How well do first-principles methods describe calcite-type GaBO3 (R-3c)?

Lattice constant a. Calculations give 4.619 Å with optB88-vdW, 4.66 Å with RPBE, 4.564 Å with r2SCAN+D4, 4.571 Å with hybrid DFT (HSE06), 4.576 Å with DFT (r2SCAN), 4.59 Å with DFT (PBEsol), 4.638 Å with BEEF-vdW, 4.601 Å with vdW-DF-cx, 4.567 Å with PBE0, 4.628 Å with DFT (PBE), 4.589 Å with AM05, 4.645 Å with rVV10, 4.599 Å with B3LYP and 4.545 Å with DFT (LDA). Experiment gives 4.566 Å (single crystal, 100 K, single-crystal X-ray diffraction).

Lattice constant c. Calculations give 14.43 Å with DFT (PBE), 14.43 Å with rVV10, 14.3 Å with PBE+D3, 14.19 Å with vdW-DF-cx, 14.23 Å with PBE0, 14.21 Å with DFT (r2SCAN), 14.17 Å with DFT (PBEsol), 14.22 Å with MS2, 14.31 Å with optB88-vdW, 14.67 Å with vdW-DF2, 14.26 Å with revTPSS, 14.24 Å with hybrid DFT (HSE06), 13.97 Å with DFT (LDA) and 14.25 Å with optB86b-vdW. In the lab it is 14.192 Å (single crystal, 293 K, single-crystal X-ray diffraction).

Volume. Calculations give 8.57 Å³/atom with DFT (r2SCAN), 8.619 Å³/atom with DFT (PBEsol), 8.921 Å³/atom with DFT (PBE), 8.393 Å³/atom with DFT (LDA), 8.79 Å³/atom with LAK, 8.57 Å³/atom with PBE0, 8.74 Å³/atom with optB86b-vdW, 8.916 Å³/atom with CHGNet 0.3.0 (machine-learned potential), 8.39 Å³/atom with r2SCAN0, 8.65 Å³/atom with AM05, 8.58 Å³/atom with hybrid DFT (HSE06), 8.79 Å³/atom with B3LYP, 8.931 Å³/atom with PET-OMat-S (machine-learned potential) and 8.49 Å³/atom with r2SCANh. Experiment gives 8.53 Å³/atom (100 K, diffraction).